formula & space group & case & observed & method & result \\
\hline
FeMnNi3 & Cmcm & - & - & PET-OMat-S (machine-learned potential) & G$_{Hill}$ 68.97 GPa; isotropic Young's modulus in the Voigt–Reuss–Hill (VRH) scheme 179.7 GPa; Poisson's ratio (Voigt–Reuss–Hill average) 0.303; longitudinal wave velocity of the polycrystalline aggregate 5.436 km/s; shear sound speed (polycrystalline) 2.892 km/s; Debye temperature derived from elastic moduli 425.6 K \\
tetragonal Mg-Zr-In compound MgZrIn & P4/nmm, no. 129 & - & - & rSCAN & heat of formation -0.17 eV per atom \\
orthorhombic C$_{6}$H$_{2}$Br$_{2}$N$_{2}$O & P2$_{1}$2$_{1}$2$_{1}$, no. 19 & - & - & HSE06+D3 & calculated smallest valence-to-conduction band gap at the same k-point 3.027 eV \\
monoclinic C$_{6}$H$_{4}$N$_{2}$Se & P2$_{1}$/c, no. 14 & pressure: 6 GPa & C6H4N2Se (P21/c) at ambient pressure: volume 12.63 Å³/atom (291 K, diffraction) & HSE06+D3(BJ) & volume per atom 9.4 Å³ per atom \\